DFT-LDA gives P6 Ta5 in P6_3/mcm a density of states within about 0.4 eV of the Fermi level of 0.425 states/eV per atom.
DFT (PBE) predicts that GaSe in P-6m2 has a theoretical band gap of 0.8 eV. When GaSe (P-6m2) is measured, the band gap is 1.99 eV (band-edge photoluminescence peak).
DFT (PBE) predicts that Ge1 Hf1 O4 in Cmmm (remark: without LO-TO splitting) has a top optical phonon of 774 cm-1.
PBE0 predicts that SiO2 in I41/amd has a theoretical band gap of 8.9 eV. As measured, SiO2 (phase not stated) has a band gap of 9.0 eV (300 K).